DFT results

| Crystal | Space group | Case | Theory | Remark | Result | expt. |
|---|---|---|---|---|---|---|
| MnPdP | P-62m | 120° spin configuration | HSE12s | - | DOS within ~0.2 eV of EF 0.311 states/eV per atom; maximum atom-resolved spin moment 4.112 μ_B | - |
| Sc4ZrNi5 | P4/mmm | [001]–[100] shear strain: +3% | DFT-r2SCAN | - | theoretical electronic band gap 0.0 eV | - |
| NbPt | R-3m | - | DFT-PBEsol | - | theoretical electronic band gap 0.0 eV | NbPt (phase not stated): band gap 0 eV (a metal, no gap) |
| MgCdHg2S4 | Pmm2 | - | DFT-PBEsol | - | average volume per atom 25 Å3/atom | - |
| Co3NiAl2 | Cm | (100)-plane biaxial strain: +0.8% | PBEsol+DMFT | - | largest local d moment surviving at long times in the paramagnet 0.674 μ_B; largest equal-time local magnetic moment of any d shell 1.542 μ_B; quasiparticle mass renormalization 1.869 | - |
| Ba2ZnSeO6 | Fm-3m | - | DFT-PBEsol | - | heat of formation -1.9 eV per atom | - |
| iron platinum (FePt) | Pmma | - | EAM (force field) | - | average volume per atom 13 Å3/atom | FePt (P4/mmm): volume 13.80 Å³/atom (diffraction) |
| Hf4ZrS9Te | P3m1 | - | HSE06+D3(BJ) | doubtful: it includes the strain energy of another functional's geometry | heat of formation -1.8 eV per atom | - |
| CeCoSi | P4/nmm | -0.75% [001] uniaxial strain | DFT-PBEsol | doubtful | DOS within ~0.2 eV of EF 1.628 states/eV per atom | - |
| Ca2C | Fm-3m | - | RPA@r²SCAN | - | heat of formation 0.3 eV per atom | - |
| niobium dioxide (NbO2) | I41/amd | (001)-plane biaxial strain: -1.5% | DFT-r2SCAN | - | relative change in the (001) interplanar spacing 0.510 % | - |
| Y4SeO2 | R-3m | +1% biaxial (11-20) strain at constant perpendicular cell length | DFT-PBEsol | - | DOS within ~0.2 eV of EF 0.541 states/eV per atom; E_strained − E_unstrained 2.612 meV atom⁻¹; mean biaxial stress (tension positive) 2.184 GPa | - |